According to PBE+D3(BJ), SnSSe (P6_3mc) has a near-Fermi-level density of states (DOS, window half-width ≈ 0.2 eV) of 0.389 states/eV per atom. At the WC level, LaLuY2O6 (Pm) shows a reciprocal of the direction-averaged inverse hole effective mass of 1.032 mₑ. According to GGA-PBEsol, AuAg3 (R-3m) has a ΔEf of 0.0 eV/atom. At the GGA-PBE level, TaHg3 (Pm-3m) shows a lowest ω_opt(Γ) (< 0 if imaginary) of 62.39 cm⁻¹. At the PBE+U level, SrAgNiF6 (P-31c) shows a length of lattice vector a of 5.604 Å and a unit-cell parameter c of 10.35 Å. According to rigid-ion Morse (force field), Ba3Zr2SnO9 (P4/mmm) (remark: without LO-TO splitting) has a highest phonon wavenumber at q = 0 (without LO–TO splitting) of 835 cm⁻¹. At the LDA (VWN) level, lonsdaleite (C) (P63/mmc) (at 8 GPa) shows a CBM effective mass of 0.37 mₑ. Measurements on C (diamond, Fd-3m) at ambient pressure find an electron mass of 0.386 m_e (single crystal, conductivity, time-resolved cyclotron resonance). At the GGA-PBEsol level, PbCl2-type YbH2 (uniaxial strain ∥ [100]: -1%) shows a lowest ω_opt(Γ) (< 0 if imaginary) of 72.37 cm⁻¹ and a direction-averaged optical dielectric constant of 4.828. At the GGA-PBEsol level, Ta5MoC3N3 (P3m1) (+2% uniaxial strain along [11-20]) shows a volume per atom of 11 A^3/atom. At the PBEsol+D3(BJ) level, InGaAl2N4 (Ama2) (remark: doubtful: it includes the strain energy of another functional's geometry) shows a relative energy E_rel (reference: I-4 ordering) of 2.669 meV/atom. According to MACE-MPA-0+D3(BJ) (machine-learned potential), PbZrO3 (Amm2) has a volume per atom of 15 A^3/atom. Experiment gives it a volume of 14.36 Å³/atom (diffraction). At the GGA-PBE level, perovskite LaLuO3 shows a reciprocal of the direction-averaged inverse hole effective mass of 1.047 mₑ. According to LDA, Y3C2Br (P-3m1) ((0001) biaxial strain, ε = +1.5%) has a strain perpendicular to the (0001) plane of -0.906 %. According to GGA-PBE, Y2Al3BN6 (P3m1) has a ρ of 3.980 g/cm3, an average nearest-neighbor distance of 1.892 Å, a length of lattice vector a of 3.264 Å, a unit-cell parameter c of 15.99 Å and an average distance from the Y site to its 4 nearest neighbors of 2.175 Å. At the GGA-PBE level, CaHfNP (R3m) shows a volume per atom of 17 A^3/atom. At the r²SCAN level, Zn2SSe (I-42m) (remark: doubtful: it includes the strain energy of another functional's geometry) shows an E_rel (reference: P-4m2 ordering, 33% unlike pairs) of -0.557 meV/atom. At the GGA-PBE level, HfAs (Fm-3m) shows a near-Fermi-level density of states (DOS, window half-width ≈ 0.2 eV) of 0.469 states/eV per atom, a mean Fermi velocity ⟨vF⟩ of 8.123 10⁵ m/s, a G_Hill of 59.67 GPa, a Young's modulus (Voigt–Reuss–Hill average) of 154.7 GPa, an elastic stiffness c11 of 315.0 GPa and an elastic stiffness c12 of 32.64 GPa. At the LDA level, Ir2Co3Ni (C2/m) shows a net magnetization of 0.8 Bohr magnetons per atom. According to GGA-PBE, rhombohedral KNbO3 has a length of lattice vector a of 5.733 Å, a unit-cell parameter c of 7.057 Å, a ρ of 4.465 g/cm3 and an average nearest-neighbor distance of 2.071 Å. Experimentally, KNbO3 (rhombic, Amm2) has a density of 4.64 g/cm³. According to r²SCAN, rock-salt SnS (Fm-3m) has a polycrystalline longitudinal sound velocity of 4.501 km/s, a speed of sound (shear waves, polycrystal) of 2.560 km/s and a Debye temperature (elastic) of 291.6 K. Experiment gives SnS (Pnma) a longitudinal speed of sound of 3715 m/s, or 3.715 km/s (ultrasonic pulse echo), a transverse speed of sound of 1701 m/s, or 1.701 km/s (ultrasonic pulse echo) and a Debye temperature of 190 K (effective lattice temperature seen by Sn, high-temperature region, 119Sn Mössbauer recoil-free fraction). At the SevenNet-0 (machine-learned potential) level, HfGeO4 (Cmmm) (remark: without LO-TO splitting) shows a highest phonon wavenumber at q = 0 (without LO–TO splitting) of 767 cm⁻¹. According to PET-OMat-S (machine-learned potential), BaSnO3 (P63/mmc) has a volume per atom of 17 A^3/atom. Measurements on BaSnO3 (Pm-3m) find a volume of 13.87 Å³/atom (diffraction). According to B3PW91, rock salt KI has a theoretical band-gap energy of 5.4 eV. In the lab, KI (Fm-3m) shows a band gap of 6.0 eV (rocksalt). At the GGA-PBEsol level, Ti3VAl2C2 (P3m1) (under biaxial strain of +2% in the (0001) plane, other dimensions fixed) shows a theoretical band-gap energy of 0.0 eV. According to r²SCAN, Hg2Cd2SeTe3 (Pmmm) (using the Pb2Cd2SeTe3 cell parameters) (remark: doubtful) has a near-Fermi-level density of states (DOS, window half-width ≈ 0.2 eV) of 0.431 states/eV per atom. According to GGA-PBEsol, LiLaW2O8 (I-4) has a CBM effective mass of 1.90 mₑ. At the rVV10 level, Sn2Cd6Se5Te3 (Pm) (using the Sn2Ge6Se5Te3 cell parameters) shows a theoretical band-gap energy of 0.0 eV. At the GGA-PBE level, PbZnSSe (Pmm2) shows a CBM effective mass of 0.32 mₑ. At the r²SCAN+SOC level, Th3Si2 (P4/mbm) ((100) biaxial strain, ε = -2%) shows a near-Fermi-level density of states (DOS, window half-width ≈ 0.2 eV) of 0.723 states/eV per atom. According to LDA, BaRu2SnO6 (P4/mmm) (under an applied pressure of 8 GPa) has a length of lattice vector a of 3.891 Å, a unit-cell parameter c of 7.583 Å, a ρ of 8.015 g/cm3, an average nearest-neighbor distance of 2.073 Å and an average distance from the Ba site to its 12 nearest neighbors of 2.799 Å. At the LDA level, a 2D slab of TaSnS2Se2 (biaxial in-plane strain ε = +0.8%) shows an average nearest-neighbor distance of 2.498 Å, an out-of-plane distance between the outermost atoms of 3.030 Å, a minimum distance from S to its nearest neighbors of 2.411 Å and a first-shell S bond distance (max.) of 2.722 Å. According to GGA-PBEsol, Sn2CN4 (Aea2) has a ΔEf of 0.3 eV/atom.